Within MACE-MPA-0 (machine-learned potential), RuCoNi2 [R3m] is found to have a lowest Γ-point phonon frequency excluding acoustic modes (imaginary reported as negative) of 90.15 cm^-1.
Within PET-OMAD-S (machine-learned potential), Hf1 N3 Zr2 [P3̄m1, #164] is found to have a lowest Γ-point phonon frequency excluding acoustic modes (imaginary reported as negative) of 122.7 cm^-1.
Within optB88-vdW, Na3As [Fm-3m] (-0.5% uniaxial strain along [110]) is found to have a lowest Γ-point phonon frequency excluding acoustic modes (imaginary reported as negative) of 93.72 cm^-1.
cubic perovskite potassium magnesium hydride ((001) in-plane biaxial strain of +1.5%) was studied in PBEsol, where its lowest Γ-point phonon frequency excluding acoustic modes (imaginary reported as negative) equals 182.3 cm^-1.
O4 Ti1 V1 [Cmmm, #65] (in the GeTiO₄ lattice) was studied in PET-OMat-S (machine-learned potential), where its lowest Γ-point phonon frequency excluding acoustic modes (imaginary reported as negative) equals 80.29 cm^-1.
Within SevenNet-0 (machine-learned potential), BaScO2I [Cmcm] is found to have a lowest Γ-point phonon frequency excluding acoustic modes (imaginary reported as negative) of 44.75 cm^-1.
Br1 Cl2 K3 [P3̄m1, #164] was studied in PBE+D3(BJ), where its lowest Γ-point phonon frequency excluding acoustic modes (imaginary reported as negative) equals 89.74 cm^-1.
AuPdSn2 [P-3m1] was studied in PET-OMAD-S (machine-learned potential), where its lowest Γ-point phonon frequency excluding acoustic modes (imaginary reported as negative) equals 77.33 cm^-1.
Within PBE+D3(BJ), Br1 P1 Rb4 [P6̄m2, #187] is found to have a lowest Γ-point phonon frequency excluding acoustic modes (imaginary reported as negative) of 36.81 cm^-1.
Within LDA, rutile GeO2 [P42/mnm] is found to have a lowest Γ-point phonon frequency excluding acoustic modes (imaginary reported as negative) of 154.1 cm^-1, a mean electronic dielectric constant ε∞ of 4.270 and a polarization-averaged long-wavelength refractive index of 2.066. Experiment gives it an electronic permittivity of 4.4 (along c) and a refractive index of 2.016 (crystalline, 6-coordinated Ge, at 589 nm, mean over crystal directions if anisotropic).
cubic cadmium telluride ((110) in-plane biaxial strain of +1%) was studied in PBE, where its lowest Γ-point phonon frequency excluding acoustic modes (imaginary reported as negative) equals 130.0 cm^-1.
Bi1 Nb6 Sb1 [Pm3̄, #200] was studied in PBEsol, where its lowest Γ-point phonon frequency excluding acoustic modes (imaginary reported as negative) equals 97.31 cm^-1.
Ta1 W1 [Cmmm, #65] ((100) in-plane biaxial strain of -1.2%) was studied in PBE, where its lowest Γ-point phonon frequency excluding acoustic modes (imaginary reported as negative) equals 141.5 cm^-1.
Within rev-vdW-DF2, tetragonal tungsten disilicide [I4/mmm, #139] (under uniaxial strain of -2% in the [100] direction) is found to have a lowest Γ-point phonon frequency excluding acoustic modes (imaginary reported as negative) of 259.3 cm^-1.
Within PET-OMat-S+D3(BJ) (machine-learned potential), N6 Sc5 Y1 [P4/mmm, #123] is found to have a lowest Γ-point phonon frequency excluding acoustic modes (imaginary reported as negative) of 119.4 cm^-1.
Al3 In1 N4 [P3m1, #156] (under uniaxial strain of -2.4% in the [0001] direction) was studied in PET-OMat-S (machine-learned potential), where its lowest Γ-point phonon frequency excluding acoustic modes (imaginary reported as negative) equals 98.66 cm^-1.
Rb2CaH2Cl2 [P4/mmm] was studied in SevenNet-l3i5+D3(BJ) (machine-learned potential), where its lowest Γ-point phonon frequency excluding acoustic modes (imaginary reported as negative) equals 38.38 cm^-1.
Within PBEsol, Ag1 Na4 Tl3 [P4̄m2, #115] is found to have a lowest Γ-point phonon frequency excluding acoustic modes (imaginary reported as negative) of 30.41 cm^-1.
Within r2SCAN, fluorite-type CoSi2 [Fm-3m] is found to have a lowest Γ-point phonon frequency excluding acoustic modes (imaginary reported as negative) of 339.9 cm^-1.
PtAl₂ (platinum dialuminide) [I4/mmm, #139] (-3% (001) biaxial strain, out-of-plane dimension fixed) was studied in PW91, where its lowest Γ-point phonon frequency excluding acoustic modes (imaginary reported as negative) equals 192.6 cm^-1.
Within PBEsol, SbNbO4 [Cmmm] (at 12 GPa) (remark: doubtful) is found to have a lowest Γ-point phonon frequency excluding acoustic modes (imaginary reported as negative) of -134.8 cm^-1.
InAl2BP4 [P3m1] (+1.5% uniaxial strain along [0001]) was studied in PET-OMAD-S (machine-learned potential), where its lowest Γ-point phonon frequency excluding acoustic modes (imaginary reported as negative) equals 53.22 cm^-1.
Ag1 Cl2 Cu1 [P4̄m2, #115] was studied in SevenNet-0+D3(BJ) (machine-learned potential), where its lowest Γ-point phonon frequency excluding acoustic modes (imaginary reported as negative) equals 28.52 cm^-1.
A two-dimensional crystal of Hf1 S1 Se1 was studied in PBEsol, where its lowest Γ-point phonon frequency excluding acoustic modes (imaginary reported as negative) equals 107.3 cm^-1.
cubic strontium titanate (under uniaxial strain of -1% in the [001] direction) was studied in PBE, where its lowest Γ-point phonon frequency excluding acoustic modes (imaginary reported as negative) equals -137.8 cm^-1.
Within MEAM (force field), hcp iron ((0001) in-plane biaxial strain of +1.5%) is found to have a lowest Γ-point phonon frequency excluding acoustic modes (imaginary reported as negative) of 133.8 cm^-1.
As1 Ga1 In2 N2 [Imm2, #44] was studied in PBEsol, where its lowest Γ-point phonon frequency excluding acoustic modes (imaginary reported as negative) equals 84.32 cm^-1.
NdFeCuSi3 [P-6m2] was studied in PET-OMat-S (machine-learned potential), where its lowest Γ-point phonon frequency excluding acoustic modes (imaginary reported as negative) equals 123.5 cm^-1.
Within PBEsol, Al1 In2 Sb3 [I4̄m2, #119] is found to have a lowest Γ-point phonon frequency excluding acoustic modes (imaginary reported as negative) of 35.04 cm^-1.
Al4SeS3 [Pm] was studied in PBEsol, where its lowest Γ-point phonon frequency excluding acoustic modes (imaginary reported as negative) equals 65.34 cm^-1, its mean electronic dielectric constant ε∞ equals 6.322 and its polarization-averaged long-wavelength refractive index equals 2.514.
Within rVV10, SnSO₄ (stannous sulfate) [Pnma, #62] is found to have a lowest Γ-point phonon frequency excluding acoustic modes (imaginary reported as negative) of 21.28 cm^-1.
Ti₂CSn MAX phase ((0001) in-plane biaxial strain of -0.8%) was studied in PET-MAD-S 1.6 (machine-learned potential), where its lowest Γ-point phonon frequency excluding acoustic modes (imaginary reported as negative) equals 61.85 cm^-1.